Simulation summary

In5BN4P2 (P3m1), -1% biaxial strain in the (0001) plane
functional: DFT-PBEsol
energy difference ΔE with respect to the unstrained lattice: 2.236 meV/atom
average in-plane normal stress (+ tensile, − compressive): -2.155 GPa

Y2Sc2GaN5 (R3m)
functional: DFT-PBE
V/N: 12.4 Å^3/atom

RbFeZr2O6 (Amm2)
functional: DFT-r2SCAN
remark: not the ground state
directionally averaged hole effective mass (harmonic mean): 1.846 m_0
maximum spin magnetic moment on a single atom: 3.670 μ_B

InSb (indium monoantimonide) (P4/mmm), started as Cmmm
functional: DFT-PBEsol
E_form: 0.08 eV/atom
experimental value: InSb (cubic, F-43m): formation enthalpy = -30.5 kJ/mol (298 K)

GeSi5N8 (Pm), -3.6% biaxial strain in the (100) plane, other dimensions held
functional: PET-MAD-S 1.6 (machine-learned potential)
energy difference ΔE with respect to the unstrained lattice: 52.56 meV/atom
average in-plane normal stress (+ tensile, − compressive): -23.56 GPa

Ba3AsPO8 (R3m), +1.5% uniaxial strain along [0001]
functional: HSE06@PBE
calculated band gap: 6.35 eV

HfTaC2 (Cm), -2% biaxial strain in the (001) plane
functional: DFT-r2SCAN
DOS within ~0.4 eV of E_F: 0.236 states/eV per atom
average in-plane normal stress (+ tensile, − compressive): -14.90 GPa

RuRhCo2Al4 (Pmm2), +0.8% uniaxial strain along [010]
functional: DFT-PBEsol
longest Rh–neighbour distance in the first coordination sphere: 2.976 angstrom
mean transverse normal strain: -0.191 %

Tl2MnGeTe4 (I-42m), -2.4% biaxial strain in the (001) plane
functional: SevenNet-0 (machine-learned potential)
V/N: 31.6 Å^3/atom
experimental value: unstrained Tl2MnGeTe4 (I-42m): volume = 30.70 Å³/atom (175 K, diffraction)

InAl3O6 (Cm)
functional: DFT-PBEsol
directionally averaged hole effective mass (harmonic mean): 5.715 m_0

Na2PdC2 (P-3m1), +1.2% biaxial strain in the (0001) plane
functional: DFT-PBEsol
energy difference ΔE with respect to the unstrained lattice: 0.942 meV/atom
average in-plane normal stress (+ tensile, − compressive): 0.752 GPa

Hf3ZrO8 (Amm2)
functional: DFT-PBE
calculated band gap: 4.41 eV